Computed values

Within EAM (force field), AlCuCo2 (C2/c) is found to have a volume of 12.5 Å³ per atom.
SnPb2Se3 (P-3m1) was studied in MACE-MPA-0 (machine-learned potential), where its volume equals 29.4 Å³ per atom.
Within PET-OMat-S (machine-learned potential), ZnNiMn2 (P4/mmm) is found to have a volume of 13.1 Å³ per atom.
Within PBE, zincblende CdTe (F-43m) is found to have a volume of 36.3 Å³ per atom. Experimentally, it has a volume of 34.01 Å³/atom (diffraction).
RhIr3 (I4/mmm) was studied in PET-MAD-S 1.6 (machine-learned potential), where its volume equals 14.1 Å³ per atom.
Sn2GeZnO4 (Pm) was studied in rVV10, where its volume equals 17.5 Å³ per atom.
Ga3P2As (Imm2) was studied in PBEsol, where its volume equals 20.9 Å³ per atom.
ordered Na0.5Li0.5TaO3 (R3) was studied in SevenNet-0 (machine-learned potential), where its volume equals 12.4 Å³ per atom.
Within SevenNet-0 (machine-learned potential), Ga2InN3 (Cmc21) is found to have a volume of 13.0 Å³ per atom.
Within PBEsol, Ta5Hf3C5 (Cm) is found to have a volume of 13.5 Å³ per atom.
PtAu3 (C2/m) was studied in SevenNet-l3i5 (machine-learned potential), where its volume equals 17.4 Å³ per atom.
Within MACE-MPA-0 (machine-learned potential), HfMoN2 (P-6) is found to have a volume of 11.6 Å³ per atom.